DFT results

HSE06 run on NaPSe₃ (space group C2/m), (110) surface plane, slab thickness = 12.0 Å finished: computed E_gap = 2.31 eV
HSEsol run on In₃PdSc₄ (space group P4/mmm), (110) surface plane, slab thickness = 9.3 Å finished: computed E_gap = 0.00 eV
TPSS run on Al₂AsBi (space group I-42d), (110) surface plane, slab thickness = 4.3 Å finished: computed E_gap = 1.63 eV
HSE06 run on Ca₂Cu₄GeSi (space group P-3m1), (10-10) surface plane, slab thickness = 10.6 Å finished: computed E_gap = 0.00 eV
MS2 run on CGeHf₆Si₂Ta₂ (space group C2) finished: computed E_gap = 0.00 eV
r2SCAN run on O₂SnV (space group R-3m), (11-20) surface plane, slab thickness = 9.1 Å finished: computed E_gap = 0.00 eV
r2SCAN run on As₄Sc₅Se (space group I4/m), (110) surface plane, slab thickness = 6.0 Å finished: computed E_gap = 0.00 eV
HISS run on F₆PdZn (space group R-3) finished: computed E_gap = 4.89 eV
HSE06 run on InNbZr₂ (space group P4/mmm), (110) surface plane, slab thickness = 12.4 Å finished: computed E_gap = 0.00 eV
MS-PBEl run on TiIrSi (space group P-62m) finished: computed E_gap = 0.00 eV
PBEsol run on GdNbO₄ (gadolinium niobate) (space group C2/c), (010) surface plane, slab thickness = 11.0 Å finished: computed E_gap = 2.73 eV [lab value: bulk GdNbO4 (monoclinic fergusonite, C2/c): band gap 4.93 eV (powder, UV-vis diffuse reflectance)]
r2SCAN run on schreibersite (Fe₂NiP) finished: computed E_gap = 0.00 eV
PBEsol run on Co₃Ni₆Pd (space group P2₁/m), (010) surface plane, slab thickness = 7.0 Å finished: computed E_gap = 0.00 eV
r2SCAN run on B₄VW (space group Pmmm) finished: computed E_gap = 0.00 eV
LDA run on InNTi₂ (space group R3m), (11-20) surface plane, slab thickness = 7.6 Å finished: computed E_gap = 0.00 eV [lab value: bulk InNTi2 (Cr2AlC type, P63/mmc): band gap 0 eV (a metal, no gap)]
PBEsol run on Ga2AlP2As (space group Fmmm) finished: computed E_gap = 0.00 eV
LDA run on Fe₅Si₃ (space group Im-3m) finished: computed E_gap = 0.00 eV [lab value: Fe5Si3 (P63/mcm): band gap 0 eV (metallic, no gap)]
PBEsol run on AsNaSr (space group F-43m), (110) surface plane, slab thickness = 10.1 Å finished: computed E_gap = 0.91 eV
SOGGA run on CuRhScSi₂ (space group I-4m2), (100) surface plane, slab thickness = 5.7 Å finished: computed E_gap = 0.00 eV
HSE06 run on AlCu₂GaTe₄ (space group C2) finished: computed E_gap = 1.58 eV [lab value: AlCu2GaTe4 (alloy, I-42d): band gap 1.45 eV (nanostructure)]
PBEsol run on Al₁₂Ti (space group Im-3), (001) surface plane, slab thickness = 7.6 Å finished: computed E_gap = 0.00 eV
HSE12 run on Bi₂S₃ (bismuth sulfide) (space group R-3c), (0001) surface plane, slab thickness = 12.4 Å finished: computed E_gap = 2.15 eV [lab value: bulk Bi2S3 (phase not stated): band gap 1.3 eV (direct, approximate)]
HSE06 run on Ag₂F₈Rh (space group C2/m), (100) surface plane, slab thickness = 4.8 Å finished: computed E_gap = 0.00 eV
PBEsol run on Cd2Zn2S3Se (space group R3m), (11-20) surface, 6.0 Å film finished: computed E_gap = 1.87 eV